Q: What does HSE12s give for a neutral Zr-on-Te antisite in a sheet of ZrTe (36-atom cell) (remark: doubtful)?
A: The electron affinity is 3.7 eV.

Q: What does GGA-PBEsol give for CdMgS2 (Cm)?
A: The formation energy is -1.0 eV per atom.

Task: estimate the r²SCAN result for Mg_{Sn} (next to 3 Ge and 1 Si) in GeSi2Sn (P3m1) (substituted fraction x = 1/12) (remark: doubtful).
Answer: substitution energy 0.5 eV

Q: What does rVV10 give for Sc_{Zr} (next to 6 S) in S3Se2TeZr3 (P3m1) (substituted fraction x = 1/12)?
A: The substitution energy is 0.0 eV.

Task: estimate the r²SCAN result for GeMn4Sc4Si3 (Pm).
Answer: volume 17 Å³ per atom

Task: estimate the GGA-PBEsol result for MnRh2Ti (P4/mmm).
Answer: lattice constant a 3.075 Å, lattice constant c 5.937 Å, density 9.131 g/cm³, mean distance to the nearest neighbour 2.625 Å and shortest distance between two atoms 2.618 Å

Task: estimate the r²SCAN result for Ba2CaO6Ru(110) surface (Fm-3m) (film 5.9 angstroms in thickness) (remark: not the ground state).
Answer: largest spin moment on one atom 1.034 μB

Task: estimate the HSE result for neutral C_{i} in CuIrMg3Y3Zn (P3) (cell size N_atoms = 27).
Answer: density of states within about 0.4 eV of the Fermi level 0.575 states/eV per atom

Q: What does HSE06+D3 give for a nanosheet of PbTe2Zn (R3m) (thickness of 3 layers) (remark: doubtful)?
A: The ionization energy is 5.6 eV.

Q: What does r²SCAN give for Sn_{Mg} in AlB4Mg (P6/mmm) (substituted fraction x = 1/4)?
A: The lattice constant a is 3.042 Å, the lattice constant c is 6.884 Å, the mean distance from the doped site to its 12 nearest neighbours is 2.593 Å and the change in volume per atom is 3.601 %.

Task: estimate the OFR2 result for neutral Va_{Sn} (4-fold site) in AuSn3Sr2Zn4 (P-4m2) (30-atom host supercell, chemical potentials taken from the elemental phases) (remark: doubtful: it includes the strain energy of another functional's geometry).
Answer: formation energy 1.5 eV

Task: estimate the HSE result for S_{Te} in cubic SnTe (substituted fraction x = 1/16) (remark: doubtful: it includes the strain energy of another functional's geometry).
Answer: substitution energy 0.1 eV

Q: What does r²SCAN give for Br_{Te} (next to 2 Cd and 2 Zn) in Cd3SeTe4Zn2 (F222) (substituted fraction x = 1/12)?
A: The lattice constant a is 6.297 Å, the lattice constant b is 6.289 Å, the lattice constant c is 31.71 Å, the mean distance from the doped site to its 4 nearest neighbours is 2.854 Å and the change in volume per atom is 0.877 %.

Q: What does MACE-MPA-0 (machine-learned potential) give for tetragonal CsO4Tc?
A: The formation energy is -1.9 eV per atom.

Q: What does GGA-PBEsol give for HfAuAl (P63/mmc)?
A: The density of states within about 0.2 eV of the Fermi level is 0.815 states/eV per atom, the shear modulus (Hill average) is 52.91 GPa, the Young's modulus (Hill average) is 141.3 GPa, the elastic constant C11 is 252.0 GPa, the elastic constant C12 is 98.76 GPa and the elastic constant C13 is 125.0 GPa.

Task: estimate the PET-MAD-S 1.6 (machine-learned potential) result for CdHgSeTe(11-20) surface (R3m) (film 6.7 angstroms in thickness).
Answer: surface energy 0.3 J/m²

Q: What does HISS give for Ag4Zn3(100) surface (I4/mmm) (film 7.6 angstroms in thickness)?
A: The theoretical band gap is 0.0 eV.

Q: What does vdW-DF-cx give for a slab model of the (10-10) surface of Hf2InNi4Zn (approximately 7 Å thick)?
A: The density of states within about 0.2 eV of the Fermi level is 0.596 states/eV per atom.

Q: What does HSE give for a neutral O interstitial in In2Ga2P3As (Fmm2) (32-atom cell, from the pure elements) (remark: doubtful: it includes the strain energy of another functional's geometry)?
A: The formation energy is -1.4 eV.

Task: estimate the HSE result for Cl_{Te} in chalcopyrite AgAlTe2 (substituted fraction x = 1/16) (remark: doubtful: it includes the strain energy of another functional's geometry).
Answer: substitution energy 1.0 eV

Task: estimate the PET-OMat-S (machine-learned potential) result for Nb_{Ti} in A15 PdTi3 (substituted fraction x = 1/24).
Answer: substitution energy 0.2 eV

Q: What does Hartree-Fock give for Bi2MnS4 (P-1) (remark: not the ground state)?
A: The largest spin moment on one atom is 4.722 μB.

Task: estimate the RS-DDH result for neutral Va_{I} in Ag4Br3I (I-42m) (cell size N_atoms = 32) (remark: doubtful: the cell, or its vacuum, may be too small for this result).
Answer: theoretical widest gap near the Fermi level 1.371 eV
Experiment gives undoped AgBr0.75I0.25 (alloy, Fm-3m) a band gap of 2.45 eV (4.2 K, analysis of the indirect optical absorption edge).

Task: estimate the HSE03 result for PbCl2-type Cl2Eu.
Answer: theoretical band gap 3.0 eV